First-principles data

hybrid DFT (HSE06) run on Mo₃Cu [Pm3̄n], on the lattice of Mo3Pt finished: density of states within about 0.2 eV of the Fermi energy = 0.616 states/eV per atom
DFT (PBEsol) run on TiFe2Ga [Fm-3m], +1.5% biaxial strain in the (001) plane, other dimensions held finished: net magnetization = 0.2 Bohr magnetons per atom
SOGGA run on hcp Co [P63/mmc], spins parallel finished: net magnetization = 1.5 Bohr magnetons per atom; vs lab value: Co (P63/mmc): saturation moment per atom = 1.71 μB
hybrid DFT (HSE06) run on BaHgCu₂P₂ [P3̄m1] finished: theoretical band gap = 0.0 eV
DFT (PBEsol) run on Fe₂CoB₂ [P4/mbm] finished: crystallographic density D_x = 7.723 g/cc, nearest-neighbor distance averaged over all atoms = 2.018 Å, a-axis length = 5.391 Å, cell parameter along the c axis = 2.845 Å, average Co-site bond length (4 nearest neighbors) = 2.145 Å
HSE06+BSE run on anatase TiO₂ [I4₁/amd], +3.38% shear strain between [001] and [100] finished: binding energy of the first direct exciton = 0.332 eV, photon energy of the first optically allowed exciton resonance = 3.683 eV, index of refraction at 589 nm (excitons included) = 2.544; vs lab value: TiO2 (I41/amd): exciton binding = 0.18 eV (for the direct exciton, relative to the direct gap, at 20 K, by photoemission and ellipsometry, on an n-doped single crystal); unstrained TiO2 (anatase, I41/amd): refractive index = 2.6 (at 589 nm, natural mineral)
DFT (PBEsol) run on ZrTaAl [P63/mmc] finished: density of states within about 0.2 eV of the Fermi energy = 0.415 states/eV per atom, modulus of rigidity (Hill average) = 74.12 GPa, Young's modulus (Voigt–Reuss–Hill average) = 190.2 GPa, c11 = 252.3 GPa, c12 = 120.5 GPa, c13 = 57.71 GPa
DFT (PBEsol) run on face-centered cubic Ti finished: a-axis length = 4.048 Å, crystallographic density D_x = 4.793 g/cc, nearest-neighbor distance averaged over all atoms = 2.862 Å; vs lab value: Ti (fcc, Fm-3m): a = 4.116 Å (film, nanostructure, nanocrystalline, ECR plasma sputtered on NaCl, X-ray and electron diffraction); Ti (α (hcp), P63/mmc): density = 4.54 g/cm³ (293 K)
rev-vdW-DF2 run on C₈H₈BrNO₂ [P2₁] finished: theoretical band gap = 2.3 eV
DFT (LDA) run on PuSb [P63/mmc] finished: density of states within about 0.2 eV of the Fermi energy = 3.464 states/eV per atom, ⟨v_F⟩ = 0.532 10⁵ m/s, spin polarization P close to the Fermi level = 97.08 %, maximum spin magnetic moment on a single atom = 5.017 μ_B, energy relative to the Pm3̄m phase = 107.2 meV atom⁻¹; vs lab value: PuSb (Fm-3m): ordered moment = 0.75 μB (single crystal, for Pu, neutron diffraction)
DFT (PBEsol) run on cubic Pb₂ScTaO₆ finished: average electron effective mass = 0.27 m_e
rev-vdW-DF2 run on SeO₂ [Pmc2₁], -2% biaxial strain in the (010) plane (remark: doubtful: it relaxed to a cell whose proportions differ from the given one's by over 8%) finished: volume per atom = 14 A^3/atom; vs lab value: unstrained SeO2 (P42/mbc): volume = 14.75 Å³/atom (286 K, diffraction)
revM11 run on Mg2Hg2S3Te [R3m] finished: theoretical band gap = 5.6 eV
MS-PBEl run on NpIr₂Si₂ [P4/nmm], +1.5% uniaxial strain along [001] (remark: not the ground state) finished: net magnetization = 0.7 Bohr magnetons per atom
WC run on In₃Ga₂As₃Sb₂ [I4̄m2] (remark: doubtful: it includes the strain energy of another functional's geometry) finished: formation energy from the elements = -0.2 eV/atom
SCAN+rVV10 run on Li₂HgGeS₂Se₂ [Fmm2], -1% biaxial strain in the (001) plane finished: theoretical E_g (direct) = 1.499 eV